Computed values

1. ordered AlAs0.5Sb0.5(11-20) slab (R3m), 10.6 Å slab: HSE calculated energy band gap 1.15 eV
2. ordered Sn0.25Si0.75C (P-43m): LAK calculated energy band gap 2.37 eV
3. ordered MgTe0.25Se0.75(11-20) slab (R3m), 4.3 Å slab: GGA-PBEsol calculated energy band gap 3.08 eV
4. Nb2O5 (C2/m): GW (G0W0@PBE) calculated energy band gap 4.06 eV [experiment: Nb2O5 (amorphous): band gap 3.4 eV]
5. WMoSe2Te2 (Pm), sheet, 1 layer: PBE0@PBE calculated energy band gap 2.40 eV
6. W2MoSi6(001) slab (C222), 6.6 Å slab: r²SCAN calculated energy band gap 0.00 eV
7. K2Pb2Si2O7(10-10) slab (P-3), 14.9 Å slab: GGA-PBEsol calculated energy band gap 3.07 eV
8. Pb5S4Se (I4/mmm), (110) surface, 11.8 Å film: r²SCAN calculated energy band gap 1.28 eV
9. Sc2GeSiO7 (Cm): GW (G0W0@PBEsol) calculated energy band gap 7.01 eV
10. cubic cobalt monogermanide(001) slab, 4.6 Å slab: PBE+rVV10L calculated energy band gap 0.00 eV [experiment: bulk CoGe (P213): band gap 0 eV (metallic, no gap)]
11. NaAuTe (P6_3/mmc): DFT-LDA calculated energy band gap 0.00 eV
12. ordered Hf0.5Zr0.5Se2(11-20) slab (R-3m), 5.0 Å slab: GGA-PBE calculated energy band gap 0.00 eV
13. 1T-SnSe2 (P-3m1), sheet, 5 layers: PBE+D3(BJ) calculated energy band gap 0.54 eV [experiment: SnSe2 (P-3m1): band gap 1.03 eV (n-type)]
14. WSSe (P-3m1), isolated sheet, 2 layers thick: PBE0@PBE calculated energy band gap 2.50 eV [experiment: WSSe (P3m1): optical gap 1.89 eV (film, 1 layer, 4 K, reflectance contrast and photoluminescence)]
15. Ti2CrSi6(001) slab (C222), 12.9 Å slab: GGA-PBEsol (remark: doubtful) calculated energy band gap 0.00 eV
16. In2GaAs3(11-20) slab (P3m1), 8.6 Å slab: HSE calculated energy band gap 1.49 eV
17. Mo3InTe3(0001) slab (P6_3/m), 6.8 Å slab: GGA-PBEsol calculated energy band gap 0.00 eV [experiment: bulk Mo3InTe3 (P63/m): band gap 0 eV (a metal, no gap)]
18. ordered In0.5Ga0.5Sb(11-20) slab (P3m1), 4.5 Å slab: GGA-PBE calculated energy band gap 1.28 eV [experiment: bulk In0.5Ga0.5Sb (alloy, F-43m): band gap 0.43 eV]
19. ScAlN2 (R3m), (11-20) surface, 8.2 Å film: rSCAN calculated energy band gap 2.18 eV
20. In5GaN6 (Cm): HSE06+D3(BJ) calculated energy band gap 0.64 eV
21. TeSe (C2): HSE06@PBE calculated energy band gap 0.48 eV [experiment: Se0.5Te0.5 (alloy, P3121): optical gap 0.75 eV (approximate, nominal composition, optical absorption)]
22. ZnSe (zinc(II) selenide), (110)-oriented surface, 6.1 Å slab: HSE06@PBE calculated energy band gap 2.87 eV [experiment: bulk ZnSe (zincblende, F-43m): band gap 2.82 eV (0 K)]
23. K4AgAuSb2 (C2/m): vdW-DF-C09 calculated energy band gap 1.13 eV
24. zinc-blende GaAs (F-43m): GGA-PBE calculated energy band gap 0.15 eV [experiment: band gap 1.43 eV (bulk)]
25. MgScIn5HfO12 (C2): HSE calculated energy band gap 3.08 eV
26. AgAl5(001) slab (P2/m), 6.9 Å slab: DFT-LDA calculated energy band gap 0.00 eV
27. BaAg2TiSe4 (I222): DFT-LDA calculated energy band gap 0.00 eV
28. TiTaNi2Al4 (Pmm2): r²SCAN calculated energy band gap 0.00 eV
29. MgHgZnTe3 (P3m1), (11-20) surface, 9.0 Å film: r²SCAN calculated energy band gap 1.77 eV
30. CsPt2Se3 (R-3m): DFT-LDA calculated energy band gap 0.95 eV
31. HfSn3Se8 (P-3m1): optB88-vdW calculated energy band gap 0.00 eV
32. wurtzite zinc telluride(10-10) slab (P6_3mc), 11.1 Å slab: HSE06@PBE calculated energy band gap 2.56 eV [experiment: ZnTe (P63mc): band gap 2.3 eV (nanostructure, micro-photoluminescence of single nanowires at room temperature)]